formula, space group, case, functional, remark, result, experimental value
perovskite potassium zinc fluoride, "Pm-3m, No. 221", -, mBJ, -, calculated band gap 6.81 eV, -
ScGeSbTe4, "R3m, No. 160", "ε_biax = +3% in the (0001) plane, all other strains zero", optB86b-vdW, -, calculated band gap 0.22 eV, -
Mg2Sr2SiGe, "P4mm, No. 99", "uniaxial ε_[110] = -2.25%, ε⊥ = 0", HSE06, -, DOS within ~0.2 eV of EF 0.034 states/eV per atom; elastic strain energy 4.045 meV per atom; uniaxial stress σ (positive in tension) -2.280 GPa, -
HfTa2C3, Immm, -, HSE06, -, Debye characteristic temperature from elastic data 601.7 K, -
ordered Sc0.5Al0.5N, "P3m1, No. 156", "(0001) biaxial strain, ε = -0.8%", TASK, -, calculated Eg^dir 4.010 eV, -
RbCaSbI6, P312, +0.75% biaxial strain in the (0001) plane, SG4, without LO-TO splitting, highest Γ-point phonon frequency 187 cm-1, -
RhPt2Zn, Cmmm, -, r²SCAN, -, calculated band gap 0.00 eV, -
Lu (lutetium), "P6_3/mmc, No. 194", "(11-20) biaxial strain, ε = +2%", PBEsol, -, V/N 28.3 Å³/atom, unstrained Lu (P63/mmc): volume = 29.50 Å³/atom (diffraction)